Calculated properties

CrV4 in R-3m, no. 166
functional: MACE-MPA-0 (machine-learned potential)
C44: 79.59 GPa
ν (Hill average): 0.389
longitudinal sound velocity vl (polycrystalline): 6.622 km/s
polycrystalline transverse sound velocity: 2.819 km/s
Debye temperature from elastic wave velocities: 404.6 K

antiperovskite AlLa3C
functional: HSEsol
electronic density of states near the Fermi level (within about 0.2 eV): 0.458 states/eV per atom

GaFeMg in I4mm, no. 107
functional: HISS
remark: not the ground state; doubtful: it relaxed to a cell whose proportions differ from the given one's by over 8%
theoretical Eg: 0.0 eV

PbMn in P2_13, no. 198
functional: r²SCAN
V/N: 22 Å^3/atom

GaRhVTi in F-43m, no. 216
functional: HISS
theoretical Eg: 1.1 eV

Ti4GaSi in I422
functional: PBEsol
wavenumber of the lowest-lying optical phonon at the Brillouin zone centre (negative if imaginary): 110.6 cm^-1
phonon-limited in-plane resistivity ρab at 300 K: 54.37 μΩ-cm
phonon-limited electrical resistivity ρc at 300 K: 24.77 μΩ-cm
dimensionless electron–phonon coupling λel-ph: 0.390
mean free path le of conduction electrons at 300 K: 3.473 nm

SnCs2I3Br in I4mm, no. 107
functional: AM05
ΔEf: -1.2 eV atom⁻¹

CdPbF6 in R-3
functional: PBEsol
remark: without LO-TO splitting
highest-frequency Γ mode without LO–TO splitting: 521 cm^-1

CaO in P42/mnm
functional: WC
wavenumber of the lowest-lying optical phonon at the Brillouin zone centre (negative if imaginary): 74.37 cm^-1

LaPdMnGe2 in I-4m2, at 20 GPa
functional: HSE06
net spin moment: 0.8 μ_B/atom

MgZnHgCl6 in Cm
functional: HSE06+D3(BJ)
remark: doubtful
harmonic average of the effective mass of holes over crystal directions: 1.109 m_e

Ga4As2BiP in I-4, no. 82, +1.6% biaxial strain in the (110) plane
functional: HSE12s
V/N: 25 Å^3/atom

RuTi4 in R-3m, no. 166
functional: PET-OMat-S (machine-learned potential)
Voigt–Reuss–Hill shear modulus: 55.27 GPa
Hill Young's modulus EH: 145.4 GPa
C11: 208.5 GPa
C12: 99.06 GPa
C13: 85.86 GPa
C33: 225.4 GPa

3C-AlN, +3% uniaxial strain along [001]
functional: DD-RSH-CAM
theoretical smallest direct gap: 6.110 eV
measured: AlN (F-43m): smallest direct gap = 5.93 eV (film, spectroscopic ellipsometry)

Rb3OI in Pm-3m, no. 221
functional: SevenNet-0 (machine-learned potential)
wavenumber of the lowest-lying optical phonon at the Brillouin zone centre (negative if imaginary): 17.12 cm^-1

uzonite (As4S5), at 2 GPa
functional: r2SCAN+D3(BJ)
unit-cell edge length a: 6.931 Å
b-axis lattice constant: 7.777 Å
c-axis length: 7.787 Å
ρ_calc: 3.709 g/cm3
nearest-neighbor distance averaged over all atoms: 2.248 Å
shortest As–neighbor distance in the first coordination shell: 2.240 Å
measured: As4S5 (P21/m): a = 7.98, b = 8.1, c = 7.14 Å (X-ray diffraction, on the paper's own axes); As4S5 (uzonite, P21/m) at ambient pressure: density = 3.385 g/cm³

PbBeSSe in R3m, no. 160
functional: PBEsol
V/N: 24 Å^3/atom

Zn2MgBeS4 in P-42m, no. 111, -1% biaxial strain in the (100) plane
functional: PBEsol
wavenumber of the lowest-lying optical phonon at the Brillouin zone centre (negative if imaginary): 89.49 cm^-1
orientationally averaged electronic relative permittivity εr,∞: 5.434
mean long-wavelength refractive index: 2.331

Tl2SCl6 in Fm-3m, no. 225, on the lattice of Cs2SCl6
functional: LDA
theoretical Eg: 2.1 eV

Al2PSb in P-4m2, no. 115, -1% biaxial strain in the (110) plane
functional: PBEsol
strain energy per atom: 1.610 meV per atom
average of the two in-plane principal stresses (tension taken as positive): -1.038 GPa

K3BP2 in C2/c, no. 15
functional: PBEsol
static k value: 9

Pt2RuV in P4/mmm, no. 123
functional: r2SCAN+rVV10
remark: doubtful
ΔEf: -0.4 eV atom⁻¹

OsSbS in P2_1/c, no. 14, on the lattice of FeSbS
functional: DD-r2SCANH
theoretical Eg: 1.9 eV
measured: unstrained OsSbS (P21/c): band gap = 1.2 eV (powder, 300 K, handbook value)

cubic perovskite SrSiO3
functional: GLLB-SC
theoretical smallest direct gap: 6.499 eV

ZnSr2O3 in Immm, no. 71
functional: SevenNet-0 (machine-learned potential)
remark: without LO-TO splitting
highest-frequency Γ mode without LO–TO splitting: 424 cm^-1

Si2Ge3 in R3m
functional: r²SCAN
wavenumber of the lowest-lying optical phonon at the Brillouin zone centre (negative if imaginary): 55.98 cm^-1
κl,avg (300 K): 54.83 W/(m·K)
lattice contribution to the thermal conductivity normal to the c axis at 300 K: 63.75 W/(m·K)
average κL at 300 K (isotopically pure): 65.11 W/(m·K)

VNbY2O8 in I-4, no. 82
functional: WC
theoretical Eg: 3.0 eV

LuNaTe2 in R-3m, no. 166
functional: PBEsol
theoretical Eg: 1.0 eV

beta-Be3N2
functional: HSE06
theoretical smallest direct gap: 6.170 eV
measured: Be3N2 (Ia-3): band gap = 3.8 eV (film, ellipsometry)

ScSbO4 in Cmmm, -3% biaxial strain in the (010) plane
functional: r2SCAN0
theoretical Eg: 5.2 eV

Mo2LaGe2C in P4/mmm, no. 123
functional: PET-OMAD-S (machine-learned potential)
bulk modulus B: 142 GPa

InCu2 in Cmcm, no. 63, +1.5% biaxial strain in the (001) plane
functional: PBEsol
remark: without LO-TO splitting
highest-frequency Γ mode without LO–TO splitting: 228 cm^-1